Computed values

Q: What does DFT (r2SCAN) give for neutral Mo_Ta (site 3 of 4) in Ta5MoN6 (P-6, #174) (36-atom cell)?
A: The density of states within about 0.4 eV of the Fermi level is 0.318 states/eV per atom.

Task: estimate the HSE12 result for a neutral As vacancy in CaRhAsF (P4/nmm) (32-atom cell).
Answer: density of states within about 0.4 eV of the Fermi level 0.191 states/eV per atom

Q: What does HSEsol give for inverse trirutile WV2O6?
A: The density of states within about 0.4 eV of the Fermi level is 0.001 states/eV per atom and the largest spin moment on one atom is 1.623 μB.
Experiment gives it an ordered moment of 0.9 μB (for V, neutron powder diffraction).

Q: What does TM give for neutral V_C (site 5 of 5) in Zr3TiMoC5 (Cm, #8) (30-atom cell)?
A: The density of states within about 0.4 eV of the Fermi level is 0.234 states/eV per atom.

Q: What does PBEsol+SOC give for TaMoWReSe8 (Pmm2, #25)?
A: The density of states within about 0.4 eV of the Fermi level is 0.414 states/eV per atom.

Q: What does SCAN+rVV10 give for YZrN2 (P4/mmm, #123)?
A: The density of states within about 0.4 eV of the Fermi level is 0.230 states/eV per atom.

Task: estimate the DFT (r2SCAN) result for C substituting for B in FeNiB (Pnma) (1 in 8).
Answer: density of states within about 0.4 eV of the Fermi level 0.422 states/eV per atom, spin polarisation near the Fermi level -50.56 %, net spin moment of the cell 22.02 μB and largest spin moment on one atom 2.714 μB

Q: What does DFT-PBEsol give for Zr_Ti in TiMo2Al8 (Cm, #8) (1 in 5)?
A: The density of states within about 0.4 eV of the Fermi level is 0.442 states/eV per atom.

Q: What does DFT (r2SCAN) give for neutral O_i in Rh3Zn (I4/mmm, #139) (32-atom cell)?
A: The density of states within about 0.4 eV of the Fermi level is 0.834 states/eV per atom.

Task: estimate the DFT (r2SCAN) result for neutral V_Zr in LaZrGe (P4/nmm, #129) (24-atom cell).
Answer: density of states within about 0.4 eV of the Fermi level 1.083 states/eV per atom

Task: estimate the r2SCAN+rVV10 result for Ni_Si (next to 6 Hf and 2 Si) in HfSi2 (hafnium disilicide) (C2/c, #15) (1 in 20).
Answer: density of states within about 0.4 eV of the Fermi level 0.238 states/eV per atom

Task: estimate the HISS result for T2-Ta5B2Si (I4/mcm, #140).
Answer: density of states within about 0.4 eV of the Fermi level 0.232 states/eV per atom

Task: estimate the hybrid DFT (HSE06) result for Ag substituting for Au (12-fold site) in MgAu5Bi (P4/mmm) (1 in 20).
Answer: density of states within about 0.4 eV of the Fermi level 0.305 states/eV per atom

Task: estimate the DFT (r2SCAN) result for Sn_Si in HfWSi (Pnma, #62) (1 in 8).
Answer: density of states within about 0.4 eV of the Fermi level 0.378 states/eV per atom

Q: What does DFT (r2SCAN) give for Ag_Pb in CsCl-type LiPb (1 in 16)?
A: The density of states within about 0.4 eV of the Fermi level is 0.327 states/eV per atom.

Q: What does DFT-PBEsol give for a neutral Ir vacancy in SrTaIr2Al (I-4m2) (25-atom cell)?
A: The density of states within about 0.4 eV of the Fermi level is 0.722 states/eV per atom.

Q: What does DFT (r2SCAN) give for Zr2PtNiGe4 (Pm, #6)?
A: The density of states within about 0.4 eV of the Fermi level is 0.419 states/eV per atom.

Q: What does TM give for neutral V_Y in YAuSi (P31m, #157) (27-atom cell)?
A: The density of states within about 0.4 eV of the Fermi level is 0.361 states/eV per atom.

Q: What does AM05 give for Bi substituting for Mn in Yb2MnSe4 (I41/amd) (1 in 4) (remark: 4f moments left out)?
A: The density of states within about 0.4 eV of the Fermi level is 0.328 states/eV per atom, the spin polarisation near the Fermi level is -61.57 %, the net spin moment of the cell is 14.33 μB and the largest spin moment on one atom is 4.115 μB.

Q: What does hybrid DFT (HSE06) give for Ta2MoAlN2 (P21/m, #11)?
A: The density of states within about 0.4 eV of the Fermi level is 0.287 states/eV per atom.

Task: estimate the DFT-PBEsol result for neutral V_P (next to 3 Pt) in La2PtPdP2 (P-6m2, #187) (24-atom cell).
Answer: density of states within about 0.4 eV of the Fermi level 0.429 states/eV per atom

Task: estimate the DFT (r2SCAN) result for a neutral In vacancy (12-fold site) in YbCoIn5 (P4/mmm) (28-atom cell) (remark: doubtful: the average over energy may be far from the value at the Fermi level itself, and can even change the other way).
Answer: density of states within about 0.4 eV of the Fermi level 1.493 states/eV per atom

Task: estimate the AM05 result for RuFeAl2 (Fm-3m, #225).
Answer: density of states within about 0.4 eV of the Fermi level 1.002 states/eV per atom, spin polarisation near the Fermi level -62.52 % and largest spin moment on one atom 1.138 μB

Task: estimate the DFT (r2SCAN) result for In_Au in Zr6NbAu (C2/m, #12) (1 in 4).
Answer: density of states within about 0.4 eV of the Fermi level 1.202 states/eV per atom